DFT results

| compound | space group | case | experiment | method | volume [Å³/atom] |
|---|---|---|---|---|---|
| NbTiHfC₃ | I4mm | - | - | r²SCAN | 11.3 |
| Cu₄PtLa | F4̄3m | - | - | vdW-DF3-opt1 | 15.0 |
| AcCsSe₂ | P6₃/mmc | ε_biax = +1.6% in the (112̄0) plane | - | MACE-MPA-0 (machine-learned potential) | 40.5 |
| CaIn2O4 | Fd-3m | -2.4% biaxial strain in the (001) plane | - | r2SCAN+rVV10 | 13.9 |
| monoclinic Ga₂S₃ | Cc | ε_biax = -1.2% in the (001) plane | unstrained Ga2S3 (Cc): volume = 21.34 Å³/atom (294 K, diffraction) | SevenNet-0 (machine-learned potential) | 22.1 |
| orthorhombic NiGe | Pnma | -1.5% axial strain in the [010] direction | unstrained NiGe (Pnma): volume = 13.40 Å³/atom (diffraction) | r2SCAN+rVV10 | 13.1 |
| ordered BaCaSi₀.₅Ge₀.₅S₄ | Pm | - | - | GGA-PBEsol | 24.3 |
| ordered Cs₀.₅Rb₀.₅AuH₃ | I4̄m2 | - | - | SevenNet-0 (machine-learned potential) | 14.8 |
| Cs₂GeF₂Cl₄ | I4/mmm | 4 GPa | - | GGA-PBEsol | 22.7 |
| Zn₂CdO₃ | Cmc2₁ | - | - | r2SCAN+rVV10 | 13.0 |
| RhHfP | P6̄2m | - | - | GGA-PBEsol | 14.8 |
| Al₃Pt₂Mo₂Ti | P4mm | - | - | r²SCAN | 15.1 |